Calculated properties

WMoGe2Si2 (Amm2, #38), (010) surface, 9.3 Å thick layer
functional: revPBE
D(E) averaged from about 0.2 eV below to about 0.2 eV above E_F: 0.502 states/eV per atom

WSSe, chromium on the tungsten site (Cr(W)) in a sheet, x_Cr = 14.3%
functional: HSEsol
remark: doubtful
IP: 5.59 eV

HfSn2S5Se (Cm)
functional: PBE+D3(BJ)
effective mass of electrons: 0.85 mₑ

magnesium cadmium selenide (MgCdSe2) (I-42d, #122), (110) surface, 8.5 Å thick layer
functional: PBE
IP: 6.07 eV

α-silicon nitride (P31c, #159), carbon on the nitrogen site (C(N)) (site 2 of 4), 1/16 substitution
functional: PBE+D3
remark: doubtful: it includes the strain energy of another functional's geometry
substitutional energy: 3.27 eV

LaCuOSe (lanthanum copper oxyselenide) (P4/nmm, #129)
functional: SevenNet-0 (machine-learned potential)
atomic volume: 18.4 Å3/atom
lab value: volume 18.19 Å³/atom (diffraction)

delta-Ni2Al3, (10-10) surface, 10.5 Å thick layer
functional: PBEsol
work function: 4.61 eV

copper tantalum oxide (CuTaO3) (R-3c, #167), (11-20) surface, 7.8 Å thick layer
functional: RPBE
remark: doubtful: it includes the strain energy of another functional's geometry
surface energy σ: 0.75 J/m²

monoclinic HfO2 (P21/c), (010) surface, 10.3 Å film
functional: HSE06@PBE
theoretical minimum vertical band gap: 3.277 eV
lab value: bulk HfO2 (monoclinic, P21/c): smallest direct gap 5.61 eV (powder, 300 K, diffuse reflectance)

C15 HfNi2 (Fd-3m, #227)
functional: PBE
length of lattice vector a: 6.923 angstrom
lab value: a = 6.906 Å (diffraction)

Mn-Co-Al compound MnCoAl2 (P4/mmm, #123), (110) surface, 5.9 Å thick layer
functional: PBE
D(E) averaged from about 0.2 eV below to about 0.2 eV above E_F: 0.834 states/eV per atom
electron spin polarization in an energy window around E_F: -21.11 %
largest atomic spin magnetic moment: 3.253 μB

W-Cu-Al compound W2CuAl5 (Cmmm, #65), nickel on the copper site (Ni(Cu)), biaxial ε_∥ = +1.6% on (110), doping level 1/4
functional: PBE
D(E) averaged from about 0.4 eV below to about 0.4 eV above E_F: 0.291 states/eV per atom

wurtzite aluminum phosphide, (10-10) surface, 10.0 Å thick layer
functional: AM05
theoretical minimum vertical band gap: 1.860 eV
lab value: bulk AlP (zincblende, F-43m): smallest direct gap 3.63 eV (at zone centre, extrapolated to 0 K)

rhodium telluride (Rh3Te2) (Cmcm, #63), bromine on the tellurium site (Br(Te)) (7-fold site), x_Br = 8.33%
functional: PBEsol
length of lattice vector a: 3.697 angstrom
b: 12.33 angstrom
lattice parameter c: 7.714 angstrom
average nearest-neighbor distance at the 7-coordinate dopant site: 2.665 angstrom
ΔV/V (per-atom volumes): -0.237 %

zirconium tantalum carbide (ZrTa4C5) (C2/m, #12), (100) surface, 18.3 Å thick layer
functional: PBEsol
surface energy σ: 3.87 J/m²

3R-MoS2 (R3m), sheet, 1 layer
functional: PBE
IP: 5.93 eV
lab value: MoS2 (2H monolayer, P63/mmc): ionisation energy 6.02 eV (monolayer, UPS)